{"formula": "KLi2SbSe4", "sg": "I-42m", "xc": "DFT-PBEsol", "elastic constant C33 [GPa]": 23.78, "elastic constant C44 [GPa]": 12.24, "Poisson's ratio (Hill average)": 0.286, "longitudinal speed of sound in a polycrystal [km/s]": 3.176, "transverse speed of sound in a polycrystal [km/s]": 1.738, "elastic Debye temperature [K]": 193.4}
{"formula": "Ca2Pt3Zn", "sg": "R-3m", "xc": "DFT-PBEsol", "elastic constant C33 [GPa]": 202.2, "elastic constant C44 [GPa]": 38.65, "Drude plasma energy (mean over directions) [eV]": 3.876, "Drude plasma energy (in the basal plane) [eV]": 3.447, "Drude plasma energy (along c) [eV]": 4.616, "resistivity times mean free path, ρλ (mean over directions) [10⁻¹⁶ Ω m²]": 20.36}
{"formula": "Ag2LiRhH6", "sg": "P-3m1", "xc": "DFT (LDA)", "elastic constant C33 [GPa]": 61.91, "elastic constant C44 [GPa]": 3.49, "highest zone-centre vibration of the computed cell [cm⁻¹]": 1806, "Poisson's ratio (Hill average)": 0.428, "longitudinal speed of sound in a polycrystal [km/s]": 3.359, "transverse speed of sound in a polycrystal [km/s]": 1.194}
{"formula": "Hf2TiRh", "sg": "P4/mmm", "xc": "DFT-PBEsol", "elastic constant C33 [GPa]": 190.5, "elastic constant C44 [GPa]": 71.86, "Poisson's ratio (Hill average)": 0.329, "longitudinal speed of sound in a polycrystal [km/s]": 4.347, "transverse speed of sound in a polycrystal [km/s]": 2.195, "elastic Debye temperature [K]": 280.5}
{"formula": "Cu2ZnCl4", "sg": "P-42m", "xc": "GFN1-xTB (tight binding)", "elastic constant C33 [GPa]": 38.41, "elastic constant C44 [GPa]": 12.41, "Poisson's ratio (Hill average)": 0.350, "longitudinal speed of sound in a polycrystal [km/s]": 3.221, "transverse speed of sound in a polycrystal [km/s]": 1.547, "elastic Debye temperature [K]": 182.0}
{"formula": "Zr8Pd", "sg": "I4/mmm", "xc": "DFT-PBEsol", "elastic constant C33 [GPa]": 125.1, "elastic constant C44 [GPa]": 32.77, "Poisson's ratio (Hill average)": 0.393, "longitudinal speed of sound in a polycrystal [km/s]": 4.325, "transverse speed of sound in a polycrystal [km/s]": 1.816, "elastic Debye temperature [K]": 221.9}
{"formula": "alpha-boron", "sg": "R-3m", "case": "at 7.5 GPa", "xc": "DFT-r2SCAN", "elastic constant C33 [GPa]": 676.3, "elastic constant C44 [GPa]": 227.7, "Poisson's ratio (Hill average)": 0.147, "longitudinal speed of sound in a polycrystal [km/s]": 14.54, "transverse speed of sound in a polycrystal [km/s]": 9.353, "elastic Debye temperature [K]": 1599, "lab value": "B (phase not stated) at ambient pressure: Poisson's ratio = 0.089, longitudinal speed of sound = 14.2 km/s (ceramic, ultrasonic velocity), transverse speed of sound = 9 km/s, Debye temperature = 1250 K (approximate value)"}
{"formula": "Y4InAl", "sg": "P-6m2", "xc": "DFT-PBEsol", "elastic constant C33 [GPa]": 103.9, "elastic constant C44 [GPa]": 37.56, "Poisson's ratio (Hill average)": 0.298, "longitudinal speed of sound in a polycrystal [km/s]": 4.278, "transverse speed of sound in a polycrystal [km/s]": 2.294, "elastic Debye temperature [K]": 255.9}
{"formula": "Zr3Pd4Bi4", "sg": "I-42m", "xc": "DFT-PBEsol", "elastic constant C33 [GPa]": 144.6, "elastic constant C44 [GPa]": 42.31, "highest zone-centre vibration of the computed cell [cm⁻¹]": 200.2, "Poisson's ratio (Hill average)": 0.331, "longitudinal speed of sound in a polycrystal [km/s]": 3.986, "transverse speed of sound in a polycrystal [km/s]": 2.002}
{"formula": "Ta5Mo3", "sg": "P4/mmm", "xc": "DFT-PBEsol", "elastic constant C33 [GPa]": 360.9, "elastic constant C44 [GPa]": 43.94, "Poisson's ratio (Hill average)": 0.372, "longitudinal speed of sound in a polycrystal [km/s]": 4.651, "transverse speed of sound in a polycrystal [km/s]": 2.098, "elastic Debye temperature [K]": 276.1}
{"formula": "MgCd4Te5", "sg": "I-4", "xc": "DFT-r2SCAN", "elastic constant C33 [GPa]": 50.78, "elastic constant C44 [GPa]": 19.57, "highest zone-centre vibration of the computed cell [cm⁻¹]": 242.0, "Poisson's ratio (Hill average)": 0.343, "longitudinal speed of sound in a polycrystal [km/s]": 3.319, "transverse speed of sound in a polycrystal [km/s]": 1.623}
{"formula": "TaWTi2C4", "sg": "R3m", "xc": "DFT-PBEsol", "elastic constant C33 [GPa]": 538.8, "elastic constant C44 [GPa]": 235.5, "Poisson's ratio (Hill average)": 0.226, "longitudinal speed of sound in a polycrystal [km/s]": 7.590, "transverse speed of sound in a polycrystal [km/s]": 4.517, "elastic Debye temperature [K]": 685.5}
{"formula": "Ni2AgIn", "sg": "P4/mmm", "xc": "DFT-PBEsol", "elastic constant C33 [GPa]": 185.6, "elastic constant C44 [GPa]": 96.79, "Poisson's ratio (Hill average)": 0.324, "longitudinal speed of sound in a polycrystal [km/s]": 4.836, "transverse speed of sound in a polycrystal [km/s]": 2.465, "elastic Debye temperature [K]": 340.8}
{"formula": "AlNiP", "sg": "I4/mmm", "xc": "DFT-PBEsol", "elastic constant C33 [GPa]": 299.9, "elastic constant C44 [GPa]": 8.10, "Drude plasma energy (mean over directions) [eV]": 5.269, "Drude plasma energy (in the basal plane) [eV]": 5.623, "Drude plasma energy (along c) [eV]": 4.477, "resistivity times mean free path, ρλ (mean over directions) [10⁻¹⁶ Ω m²]": 11.38}
{"formula": "Nb2RuAl3", "sg": "R-3m", "xc": "DFT-HSE06", "elastic constant C33 [GPa]": 322.7, "elastic constant C44 [GPa]": 116.2, "Poisson's ratio (Hill average)": 0.275, "longitudinal speed of sound in a polycrystal [km/s]": 6.850, "transverse speed of sound in a polycrystal [km/s]": 3.819, "elastic Debye temperature [K]": 509.3}
{"formula": "Ge2SnN4", "sg": "R3m", "xc": "DFT-PBEsol", "elastic constant C33 [GPa]": 430.8, "elastic constant C44 [GPa]": 114.2, "Poisson's ratio (Hill average)": 0.247, "Vickers hardness (empirical estimate) [GPa]": 18.90, "longitudinal speed of sound in a polycrystal [km/s]": 7.369, "transverse speed of sound in a polycrystal [km/s]": 4.273}
{"formula": "TaMoRu4Pt2", "sg": "I4/mmm", "xc": "DFT-HSE06", "elastic constant C33 [GPa]": 494.2, "elastic constant C44 [GPa]": 265.6, "Poisson's ratio (Hill average)": 0.239, "longitudinal speed of sound in a polycrystal [km/s]": 6.225, "transverse speed of sound in a polycrystal [km/s]": 3.645, "elastic Debye temperature [K]": 495.5}
{"formula": "TaNb5N6", "sg": "P-62m", "xc": "DFT-PBEsol", "elastic constant C33 [GPa]": 667.3, "elastic constant C44 [GPa]": 215.8, "Poisson's ratio (Hill average)": 0.241, "longitudinal speed of sound in a polycrystal [km/s]": 8.095, "transverse speed of sound in a polycrystal [km/s]": 4.729, "elastic Debye temperature [K]": 714.4}
{"formula": "RbCl2F", "sg": "P4/mmm", "xc": "BEEF-vdW", "elastic constant C33 [GPa]": 54.25, "elastic constant C44 [GPa]": 0.42, "Poisson's ratio (Hill average)": 0.379}
{"formula": "CaMg2Sb2", "sg": "P-3m1", "case": "at 2 GPa", "xc": "DFT-PBEsol", "elastic constant C33 [GPa]": 78.17, "elastic constant C44 [GPa]": 34.07, "Poisson's ratio (Hill average)": 0.253, "longitudinal speed of sound in a polycrystal [km/s]": 4.684, "transverse speed of sound in a polycrystal [km/s]": 2.692, "elastic Debye temperature [K]": 297.9, "lab value": "CaMg2Sb2 (P-3m1) at ambient pressure: longitudinal speed of sound = 4.33 km/s (polycrystal), transverse speed of sound = 2.716 km/s (polycrystal)"}
{"formula": "CaB2GeO6", "sg": "R-3", "xc": "DFT-PBEsol", "elastic constant C33 [GPa]": 157.3, "elastic constant C44 [GPa]": 52.23, "Poisson's ratio (Hill average)": 0.279, "longitudinal speed of sound in a polycrystal [km/s]": 7.797, "transverse speed of sound in a polycrystal [km/s]": 4.315, "elastic Debye temperature [K]": 663.8}
{"formula": "Ge3S2Se4", "sg": "P-3m1", "xc": "rVV10", "elastic constant C33 [GPa]": 33.57, "elastic constant C44 [GPa]": 8.10, "Poisson's ratio (Hill average)": 0.317}
{"formula": "Sc2ZrGaC", "sg": "P4/mmm", "xc": "DFT-HSE06", "elastic constant C33 [GPa]": 316.8, "elastic constant C44 [GPa]": 88.75, "Poisson's ratio (Hill average)": 0.177, "longitudinal speed of sound in a polycrystal [km/s]": 7.233, "transverse speed of sound in a polycrystal [km/s]": 4.533, "elastic Debye temperature [K]": 569.5}
{"formula": "Ti3MoC4", "sg": "R-3m", "xc": "DFT-HSE06", "elastic constant C33 [GPa]": 581.6, "elastic constant C44 [GPa]": 224.6, "Poisson's ratio (Hill average)": 0.204, "longitudinal speed of sound in a polycrystal [km/s]": 10.02, "transverse speed of sound in a polycrystal [km/s]": 6.112, "elastic Debye temperature [K]": 933.8}
{"formula": "Cd3HgZn2Se6", "sg": "P3m1", "xc": "DFT-PBEsol", "elastic constant C33 [GPa]": 95.39, "elastic constant C44 [GPa]": 15.53, "Poisson's ratio (Hill average)": 0.352, "longitudinal speed of sound in a polycrystal [km/s]": 3.606, "transverse speed of sound in a polycrystal [km/s]": 1.721, "elastic Debye temperature [K]": 193.9}
{"formula": "Ni2AuCu3", "sg": "P4/mmm", "xc": "DFT-HSE06", "elastic constant C33 [GPa]": 178.8, "elastic constant C44 [GPa]": 104.5, "Poisson's ratio (Hill average)": 0.367}
{"formula": "LaZn3In", "sg": "I4mm", "xc": "optB88-vdW", "elastic constant C33 [GPa]": 98.27, "elastic constant C44 [GPa]": 41.06, "Poisson's ratio (Hill average)": 0.283, "longitudinal speed of sound in a polycrystal [km/s]": 4.093, "transverse speed of sound in a polycrystal [km/s]": 2.250, "elastic Debye temperature [K]": 269.3}
{"formula": "MgGeTe2", "sg": "R-3m", "xc": "DFT-PBEsol", "elastic constant C33 [GPa]": 80.66, "elastic constant C44 [GPa]": 37.18, "Poisson's ratio (Hill average)": 0.255, "longitudinal speed of sound in a polycrystal [km/s]": 4.104, "transverse speed of sound in a polycrystal [km/s]": 2.355, "elastic Debye temperature [K]": 262.8}
{"formula": "LaRuSn3", "sg": "I4mm", "xc": "DFT-PBEsol", "elastic constant C33 [GPa]": 129.2, "elastic constant C44 [GPa]": 22.63, "Drude plasma energy (mean over directions) [eV]": 3.506, "Drude plasma energy (in the basal plane) [eV]": 3.025, "Drude plasma energy (along c) [eV]": 4.309, "resistivity times mean free path, ρλ (mean over directions) [10⁻¹⁶ Ω m²]": 22.11}
{"formula": "LiY4Zn2Al", "sg": "R-3m", "xc": "DFT-PBEsol", "elastic constant C33 [GPa]": 116.0, "elastic constant C44 [GPa]": 26.70, "Poisson's ratio (Hill average)": 0.263, "longitudinal speed of sound in a polycrystal [km/s]": 4.528, "transverse speed of sound in a polycrystal [km/s]": 2.569, "elastic Debye temperature [K]": 300.7}
{"formula": "CaCu2Si", "sg": "P6_3/mmc", "xc": "DFT-HSE06", "elastic constant C33 [GPa]": 108.3, "elastic constant C44 [GPa]": 18.96, "Poisson's ratio (Hill average)": 0.258, "longitudinal speed of sound in a polycrystal [km/s]": 5.174, "transverse speed of sound in a polycrystal [km/s]": 2.955, "elastic Debye temperature [K]": 371.8}
{"formula": "ScTiRh", "sg": "P-62m", "xc": "DFT-PBEsol", "elastic constant C33 [GPa]": 174.0, "elastic constant C44 [GPa]": 33.88, "Poisson's ratio (Hill average)": 0.391, "longitudinal speed of sound in a polycrystal [km/s]": 5.219, "transverse speed of sound in a polycrystal [km/s]": 2.206, "elastic Debye temperature [K]": 285.9}